Calculated properties

tetragonal La$_{2}$RuAlO$_{6}$ (I4/m), -1.2% [001] uniaxial strain by MACE-MPA-0 (machine-learned potential) -> cell volume per atom 11.9 Å³ per atom
hexagonal SiC (P6$_{3}$/mmc) by GFN1-xTB (tight binding) -> theoretical smallest direct gap 1.618 eV [expt.: SiC (3C, F-43m): smallest direct gap 6.0 eV (298 K)]
trigonal Cs$_{2}$AuMnCl$_{6}$ (P-3m1) by MACE-MPA-0 (machine-learned potential) -> cell volume per atom 30.6 Å³ per atom
PdNi3Ge2Si2 (Pm), at 3 GPa by DFT (PBE) -> theoretical energy gap 0.00 eV
tetragonal Mg$_{6}$HgSn (P4/mmm) by DFT (PBEsol) -> theoretical energy gap 0.00 eV
monoclinic Sc$_{2}$GeHfO$_{7}$ (Cm), biaxially strained by -1% in the (001) plane by r2SCAN meta-GGA -> first-shell Ge bond distance (max.) 1.794 angstrom, (001) out-of-plane strain 0.944 %
tetragonal TiMoCoAl$_{5}$ (P4/mmm) by DFT-LDA -> N(E) within ~0.2 eV of E$_{F}$ 0.730 states/eV per atom
Al4TeSeS2 (P3m1), on the lattice of Ga4TeSeS2 by MACE-MPA-0+D3(BJ) (machine-learned potential) -> Hill shear modulus 15.35 GPa, aggregate Young's modulus Y (VRH) 39.60 GPa, elastic stiffness constant C$_{11}$ 59.58 GPa, elastic stiffness constant C$_{12}$ 22.27 GPa, elastic stiffness constant C$_{13}$ 19.66 GPa, elastic stiffness constant C$_{33}$ 44.07 GPa
tetragonal TlTcO$_{4}$ by SevenNet-0 (machine-learned potential) (remark: without LO-TO splitting) -> top zone-centre optical mode 871 cm^-1
NaCl-type SnTe by PET-OMAD-S (machine-learned potential) -> cell volume per atom 31.0 Å³ per atom [expt.: volume 31.45 Å³/atom (diffraction)]
trigonal In$_{2}$GaAs$_{3}$ (P3m1), fixed In$_{2}$GaP$_{3}$ cell by DFT (PBEsol) (remark: doubtful: the gap is so narrow that the bands may be crossed or inverted) -> theoretical smallest direct gap 0.131 eV
CoAsP (P21), -1.2% biaxial strain in the (001) plane by PET-OMat-S (machine-learned potential) -> energy difference ΔE with respect to the unstrained lattice 4.615 meV atom⁻¹, average in-plane normal stress (+ tensile, − compressive) -4.336 GPa
TiTaRu2 (P4/mmm) by AM05 -> N(E) within ~0.2 eV of E$_{F}$ 0.771 states/eV per atom, average Fermi velocity 3.450 10⁵ m/s
monoclinic ordered Sn$_{0.2}$Ge$_{0.8}$Se$_{0.2}$Te$_{0.8}$ (Cm), biaxially strained by -1% in the (010) plane by DFT (PBEsol) (remark: doubtful: the gap is so narrow that the bands may be inverted) -> m$_{e}$* 0.11 m₀
monoclinic TaNb$_{5}$ (P2/m) by PW91 -> N(E) within ~0.2 eV of E$_{F}$ 1.485 states/eV per atom
orthorhombic Ba$_{3}$HfTi$_{2}$O$_{9}$ (Cmm2) by DFT (PBEsol) (remark: doubtful) -> hole effective mass m$_{h}$* harmonically averaged over directions 1.207 m₀
Hf3AuZn2 (P-3m1) by DFT (PBEsol) -> N(E) within ~0.2 eV of E$_{F}$ 0.951 states/eV per atom
Tl2ZnZrS4 (C2/m) by DFT (PBE) (remark: doubtful) -> m$_{e}$* 0.71 m₀
MgEu4Ni (F-43m) by PBE+U -> net magnetization 4.94 μB per atom
monoclinic MnFe$_{3}$Ni$_{4}$ (P2/m), biaxially strained by +0.75% in the (001) plane by MEAM (force field) -> cell volume per atom 11.7 Å³ per atom
monoclinic ordered Hf$_{0.25}$Ti$_{0.75}$Si (P2$_{1}$/m), P21/m ordering, 40% unlike pairs by DFT (PBE) -> formation energy per atom -0.77 eV/atom
Ti2SiGe3 (C222), -2% biaxial strain in the (001) plane by DFT (PBE) (remark: doubtful: the average over energy may be far from the value at the Fermi level itself, and can even change the other way) -> N(E) within ~0.4 eV of E$_{F}$ 0.357 states/eV per atom
α-quartz-type FePO$_{4}$ (P3$_{1}$21), biaxially strained by -1.5% in the (11-20) plane by DFT (PBEsol) (remark: not the ground state) -> largest single-site spin moment (m$_{max}$) 3.960 μB, energy difference ΔE with respect to the unstrained lattice 1.457 meV atom⁻¹, average in-plane normal stress (+ tensile, − compressive) -0.765 GPa [expt.: FePO4 (Pnma): ordered moment 4.15 μB (for Fe, at 2 K, by neutron diffraction, on a powder)]
Sr2FeCuO6 (Fm-3m), +2.4% uniaxial strain along [111] by DFT (PBEsol) -> unit-cell edge length a 7.641 angstrom, density ρ 5.820 g cm⁻³, mean NN distance 2.033 angstrom, shortest Sr nearest-neighbour distance 2.674 angstrom, first-shell Sr bond distance (max.) 2.741 angstrom